Computed values

chalcopyrite CdSnP₂ [No. 122] | AMSET without the carriers' screening of phonons (r2SCAN's bands fitted to HSE06's, with spin-orbit coupling) | μ_e (AMSET, 300 K) 2602 cm²/(V s) | n-type PF_max at 300 K calculated with AMSET 6.9 μW/(cm K²) | Seebeck coefficient calculated with AMSET at 300 K and an electron concentration of 10¹⁹ cm⁻³ -70 μV K⁻¹ | peak n-type ZT at 300 K with an assumed lattice thermal conductivity 0.18 | second-best-axis μ_n at 300 K computed with AMSET 2479 cm²/(V s) | inverse electron lifetime due to polar phonons in the impurity-free crystal at 300 K 6.3 per ps [measured: electron mobility = 2000 cm²/(V s) (chalcopyrite, single crystal, 1e+17 carriers per cm³, n-type, nominally pure, solution-grown, typical value)]
Ti₆C₂N [No. 136], (110) surface plane | DFT-r2SCAN | surface energy γ 2.64 J m-2
SrCe₂N₃ [No. 194], (0001) surface plane | DFT-r2SCAN | electron work function 2.86 eV
Zr5N2 [R-3m] | DFT-r2SCAN | formation energy per atom -1.12 eV/atom
MgSc2S4 [Fd-3m] | DFT-HSE06 | theoretical band gap 2.61 eV [measured: band gap = 3.0 eV (powder, 300 K, optical)]
NbTe₂ [No. 187] | r2SCAN+rVV10, with independent particles | extinction coefficient κ of the film at a wavelength of 365 nm 1.89 | refractive index n of the film at 365 nm 3.96
Zr₃Te₄S₂ [No. 156] | DFT-r2SCAN | theoretical band gap 0.00 eV
CdInAsS [Pmn21] | MPB, on r2SCAN with the gap of HSE06 | lower wavelength bound of a waveguide's anomalous-dispersion regime 1790 nm
Cs₂AgAlCl₆ [No. 225] | DFT-r2SCAN | formation energy per atom -1.81 eV/atom
Ba₅Ga₆O₁₄ [No. 36] | DFT-HSE06 | theoretical direct band gap 4.69 eV
CuInTeS [No. 24] | TASK | theoretical band gap 0.70 eV
Co₅Si₃ [No. 193] | DFT-r2SCAN | shear modulus 88 GPa | elastic modulus 231 GPa
TmCuTe₂ [No. 166] | DD-r2SCANH (remark: 4f levels left out) | theoretical band gap 2.11 eV
YPt₂Zn₄ [No. 136], (100) surface plane | DFT-r2SCAN | surface energy γ 1.21 J m-2
La₂Al₄O₉ [No. 55] | DD-r2SCANH with spin-orbit coupling | theoretical band gap 6.68 eV
BiTe [P-3m1] | DFT-r2SCAN (remark: only rough, in a semimetal) | median-to-maximum ratio of the plasma frequencies along the three principal axes 1